We ran HSE06@PBE on willemite-II silicon nitride [I-43d] (-1% isotropic strain within the (111) plane) and found that its calculated Eg (direct) is 5.666 eV. Experiment gives unstrained Si3N4 (c (cubic), Fd-3m) a band gap of 4.8 eV.
When a sheet of BiSb5Te9 (+2% uniaxial strain in its plane, at right angles to a shortest lattice vector, other dimensions held) is calculated with PBE, the calculated Eg (direct) is 0.860 eV.
When wurtzite ZnO [P63mc] is calculated with GW (G0W0 from PBE), the calculated Eg (direct) is 1.963 eV. In the lab, it shows a band gap of 3.2 eV (bulk).
When ScYO3 [R3c] (-2.25% uniaxial strain along [0001], other dimensions held) is calculated with mBJ, the calculated Eg (direct) is 5.871 eV.
When Ca2ZrHfO6 [P4/mmm] is calculated with PBEsol, the calculated Eg (direct) is 3.689 eV.
We ran PBE on a two-dimensional (2D) nanosheet of tin diselenide (SnSe2) and found that its calculated Eg (direct) is 1.117 eV.
When BaSrHfZrO6 [Pmmm] (on the lattice of BaSrHfTiO6) is calculated with PBE, the calculated Eg (direct) is 3.636 eV.
We ran B3LYP on Li2BiAsF12 [P-1] (+1.6% isotropic strain within the (001) plane) and found that its calculated Eg (direct) is 4.971 eV.
We ran GLLB-SC on zinc-blende germanium carbide (-2.25% isotropic strain within the (110) plane) and found that its calculated Eg (direct) is 4.207 eV.
When Mg2CdIn2SiO8 [Cm] is calculated with PBE0@PBE, the calculated Eg (direct) is 3.742 eV.
We ran HSE06 on a two-dimensional (2D) nanosheet of CdTiCl6 (in-plane strain: +0.8%, biaxial) and found that its calculated Eg (direct) is 3.390 eV.
When tin dioxide (SnO2) [P3221] is calculated with HSE06@PBE, the calculated Eg (direct) is 3.291 eV. In the lab, SnO2 (tetragonal, P42/mnm) shows a band gap of 3.6 eV.
When Ga4P2AsSb [Amm2] (+3% strain applied along the [100] axis) is calculated with HSE06, the calculated Eg (direct) is 0.928 eV.
When InGaO3 [R32] (+3% shear strain between [0001] and [1-100]) is calculated with PBEsol, the calculated Eg (direct) is 1.551 eV. In experiments on unstrained InGaO3 (β-Ga2O3 type, C2/m), the band gap is 3.3 eV (approximate).
We ran PBE+D3(BJ) on gamma-InSe [R3m] (+2.25% uniaxial strain along [11-20]) and found that its calculated Eg (direct) is 0.158 eV. Measurements on unstrained InSe (rhombohedral, R3m) find a smallest direct gap of 1.35 eV.
We ran HSE06@PBE on BAsO4 [P21] (at 15 GPa) and found that its calculated Eg (direct) is 6.410 eV.
When Mg3F2Br4 [I4/mmm] (-1.2% isotropic strain within the (001) plane) is calculated with HSE06@PBE, the calculated Eg (direct) is 4.584 eV.
We ran GW (G0W0 from PBE) on α-potassium bifluoride [I4/mcm] (+1.5% strain applied along the [110] axis) and found that its calculated Eg (direct) is 11.19 eV.
When cubic perovskite strontium titanate is calculated with HSE06, the calculated Eg (direct) is 3.562 eV. In experiments on SrTiO3 (Pm-3m), the smallest direct gap is 3.77 eV (cubic perovskite, single crystal, 300 K, spectroscopic ellipsometry).
We ran GW (G0W0 from PBE) on Ga2AlBN4 [P3m1] and found that its calculated Eg (direct) is 4.430 eV.
We ran LDA on InAgSi2O6 [I-42m] (at 4 GPa) and found that its calculated Eg (direct) is 1.158 eV.
We ran PBE+D3 on In2GaP2As [Imm2] and found that its calculated Eg (direct) is 0.207 eV.
When LiGe3P3 [Pmc21] is calculated with HSE06@PBE, the calculated Eg (direct) is 1.679 eV.
When Tl2Y2S3O [Pm] (+2% isotropic strain within the (001) plane) is calculated with r2SCAN+rVV10, the calculated Eg (direct) is 2.184 eV.
When HfMoO5 [Pm] is calculated with HSE06@PBE, the calculated Eg (direct) is 2.729 eV.
We ran GW (G0W0 from PBEsol) on tungsten trioxide (WO3) [Pm-3m] (+1.5% (001) biaxial strain, out-of-plane dimension fixed) and found that its calculated Eg (direct) is 2.082 eV. Experimentally, unstrained WO3 (P21/c) has a smallest direct gap of 3.5 eV (direct optical gap, photoelectrochemical).
When Cd2Zn6S6TeSe [Pm] (+3% biaxial strain in the (100) plane) is calculated with HSE06@PBE, the calculated Eg (direct) is 1.372 eV.
When YAlN2 [C2] is calculated with HSE06@PBE, the calculated Eg (direct) is 3.320 eV.
When WMoTe4 [P-6m2] (-0.8% isotropic strain within the (0001) plane) is calculated with HSE06@PBE, the calculated Eg (direct) is 1.518 eV.
We ran HSE06@PBE on InGa3O6 [R3] (+2.4% isotropic strain within the (0001) plane) and found that its calculated Eg (direct) is 3.468 eV. Experiment gives In0.5Ga1.5O3 (alloy, monoclinic beta-Ga2O3 type (dominant), C2/m) a band gap of 4.55 eV (film).
When Li2Pb2Mg2O5 [P-3m1] (cell parameters taken from Li2Ba2Mg2O5) is calculated with HSE06@PBE, the calculated Eg (direct) is 1.824 eV.
When Cd2HgS2Se [P3m1] is calculated with HSE06, the calculated Eg (direct) is 1.039 eV.